Simulation summary

compound  symmetry  case  method  result  measured
Fe-Ga compound Fe$_{7}$Ga  I4/mmm, #139  biaxially strained by +1.5% in the (110) plane  DFT (r2SCAN)  unit cell dimension a 4.054 Å; lattice constant c 11.69 Å; density 7.972 g/cm^3; mean nearest-neighbour distance 2.485 Å; distance from iron to the closest atom in its first coordination shell 2.473 Å; longest Fe–neighbour distance in the first coordination sphere 2.994 Å  -
PtCl3I  C2/m  -  rVV10  unit cell dimension a 11.13 Å; lattice parameter b 7.650 Å; lattice constant c 7.936 Å; density 5.577 g/cm^3; mean nearest-neighbour distance 2.453 Å; β angle of the conventional unit cell 131.0 °  -
magnesium cadmium zinc sulfide MgCdZnS$_{3}$  Cm, #8  -  DFT (r2SCAN)  unit cell dimension a 13.23 Å; lattice parameter b 3.973 Å; lattice constant c 5.657 Å; density 3.683 g/cm^3; mean nearest-neighbour distance 2.391 Å; mean S–neighbor distance (4 nearest neighbors) 2.444 Å  -
Hf$_{3}$GeO$_{8}$  P$\bar{4}$3m, #215  -  DFT (r2SCAN)  unit cell dimension a 5.018 Å; density 9.673 g/cm^3; mean nearest-neighbour distance 1.951 Å  -
magnesium tin mercury selenide MgSn$_{2}$HgSe$_{4}$  P2/m, #10  -  DFT-PBEsol  unit cell dimension a 7.004 Å; lattice parameter b 4.079 Å; lattice constant c 7.188 Å; density 6.709 g/cm^3; mean nearest-neighbour distance 2.833 Å; β angle of the conventional unit cell 110.3 °  -
indium aluminum antimonide In$_{3}$AlSb$_{4}$  Amm2, #38  -  hybrid DFT (HSE06)  unit cell dimension a 4.563 Å; lattice parameter b 9.123 Å; lattice constant c 12.89 Å; density 5.314 g/cm^3; mean nearest-neighbour distance 2.753 Å; mean In–neighbor distance (4 nearest neighbors) 2.820 Å  -
SrSc2O4  Cmcm  -  DFT (r2SCAN)  unit cell dimension a 3.179 Å; lattice parameter b 10.45 Å; lattice constant c 10.60 Å; density 4.557 g/cm^3; mean nearest-neighbour distance 2.145 Å; mean Sc–neighbor distance (6 nearest neighbors) 2.150 Å  SrSc2O4 (Pnma): density = 4.59 g/cm³
Ti-Ru-Rh compound Ti$_{3}$RuRh$_{2}$  P4/mmm, #123  -  DFT (r2SCAN)  unit cell dimension a 3.111 Å; lattice constant c 9.063 Å; density 8.529 g/cm^3; mean nearest-neighbour distance 2.658 Å  -
zincblende HgSe  -  -  DFT (r2SCAN)  unit cell dimension a 6.184 Å; density 7.853 g/cm^3; mean nearest-neighbour distance 2.678 Å; mean Hg–neighbor distance (4 nearest neighbors) 2.678 Å  a = 6.08 Å (zincblende), density = 8.239 g/cm³ (sphalerite, 298 K, X-ray density)
NaBO$_{2}$  Cmc2$_{1}$, #36  uniaxial strain ∥ [010]: +3%  hybrid DFT (HSE06)  unit cell dimension a 3.948 Å; lattice parameter b 11.90 Å; lattice constant c 4.454 Å; density 2.088 g/cm^3; mean nearest-neighbour distance 1.582 Å; distance from sodium to the closest atom in its first coordination shell 2.281 Å  unstrained NaBO2 (R-3c): density = 2464 kg/m³ (298 K)
titanium telluride TiTe  Pnma, #62  -  DFT (r2SCAN)  unit cell dimension a 6.791 Å; lattice parameter b 3.783 Å; lattice constant c 6.718 Å; density 6.753 g/cm^3; mean nearest-neighbour distance 2.702 Å  -
Mg$_{2}$CdHgS$_{2}$Se$_{2}$  Pmm2, #25  -  DFT (r2SCAN)  unit cell dimension a 4.192 Å; lattice parameter b 8.416 Å; lattice constant c 5.861 Å; density 4.688 g/cm^3; mean nearest-neighbour distance 2.517 Å; distance from magnesium to the closest atom in its first coordination shell 2.466 Å  -
Pd-Au-Sn compound PdAu$_{2}$Sn$_{4}$  R$\bar{3}$m, #166  uniaxial strain ∥ [0001]: +3%  DFT (r2SCAN)  unit cell dimension a 4.390 Å; lattice constant c 29.20 Å; density 9.969 g/cm^3; mean nearest-neighbour distance 2.778 Å; distance from palladium to the closest atom in its first coordination shell 2.798 Å; longest Pd–neighbour distance in the first coordination sphere 2.803 Å  -
Zr2Pt2Se7Te  P3m1  -  r2SCAN+rVV10  unit cell dimension a 3.791 Å; lattice constant c 23.21 Å; density 7.201 g/cm^3; mean nearest-neighbour distance 2.623 Å  -
L12 VRh$_{3}$  -  uniaxial strain ∥ [111]: +1.5%  DFT (r2SCAN)  unit cell dimension a 3.786 Å; density 11.01 g/cm^3; mean nearest-neighbour distance 2.661 Å; distance from rhodium to the closest atom in its first coordination shell 2.661 Å; longest Rh–neighbour distance in the first coordination sphere 2.693 Å; mean strain normal to the load axis -0.280 %  unstrained VRh3 (Pm-3m): a = 3.784 Å (diffraction)
ScPt5Si  P4/mmm  -  DFT (r2SCAN)  unit cell dimension a 3.949 Å; lattice constant c 7.022 Å; density 15.90 g/cm^3; mean nearest-neighbour distance 2.553 Å  -